DFT results

Compound, Space group, Case, lab value, Functional, Remark, Volume [Å³ per atom]
rhombohedral Sr2PtPd3, R-3m, -, -, OFR2, -, 20
tetragonal LaLuScCu3, I4/mmm, -, -, MACE-MPA-0 (machine-learned potential), -, 20
monoclinic AuCd2InSe4, Cm, -, -, BEEF-vdW, -, 30
rhombohedral Lu2AsBi, R-3m, -, -, DFT (r2SCAN), -, 26
VTaCSe2, P3m1, -, -, DFT (LDA), -, 15
orthorhombic Al3BSb2As2, Amm2, -, -, HSE12s, -, 23
Ba2CrNbS5O, I4mm, -, -, hybrid DFT (HSE06), not the ground state; doubtful: it relaxed to a cell whose proportions differ from the given one's by over 8%, 22
cubic HfAuGa, F-43m, -, -, MS2, -, 20
tetragonal NbNi, P4/mmm, -, -, HISS, -, 14
cubic Cs2CdSnBr6, Fm-3m, -, -, DFT (r2SCAN), -, 37
trigonal In5AlAs6, P3m1, -, -, DFT-PBEsol, -, 27
monoclinic Na2YBiO4, P2/m, at 2.5 GPa, -, rev-vdW-DF2, -, 14
orthorhombic RbCsAuBi, Ama2, -, -, mBEEF, -, 44
tetragonal ZrIr2In, P4/mmm, -, -, DFT (LDA), -, 16
rhombohedral CaPbSe2, R-3m, -, -, DFT-PBEsol, -, 27
orthorhombic CaPtPb2O6, Cmmm, -, -, MS-B86bl, -, 15
Si2CGe, P63mc, -0.75% biaxial strain in the (0001) plane, -, DFT-PBEsol, -, 15
tetragonal Sc3Pd2Mg, P4/mmm, -, -, DFT-PBEsol, -, 19
monoclinic CdHgSe2, Cm, -, -, HISS, -, 29
tetragonal W2V2Ge3Si5, P4mm, -, -, vdW-DF3-opt1, -, 14
Heusler TiNi2In, -, -, -, OFR2, -, 14
monoclinic GaAl3PN2As, Pm, -, -, PET-OMAD-S (machine-learned potential), -, 15
cubic TaAlCu4, F-43m, -, -, DFT-PBEsol, -, 13
tetragonal LaCoGe3, I4mm, -, volume 18.67 Å³/atom (diffraction), DFT (r2SCAN), -, 19